Calculated properties

mullite-type Fe4Bi2O9, structure optimized with r2SCAN+U by HISS => calculated minimum vertical gap between the valence and conduction bands 4.57 eV [expt.: Fe4Bi2O9 (Pbam): smallest direct gap 2.8 eV (film, optical)]
CrNaSi2O6 [C2/c] by optB86b-vdW => K0 122 GPa [expt.: bulk modulus 134 GPa (with a fitted pressure derivative of 2.0, by high-pressure x-ray diffraction, on a single crystal)]
orthorhombic IrV by HSE06+D3 => magnetization M 0.00 μB/atom
2H-MoSe2 by SCAN => atomic volume 21.3 Å³ per atom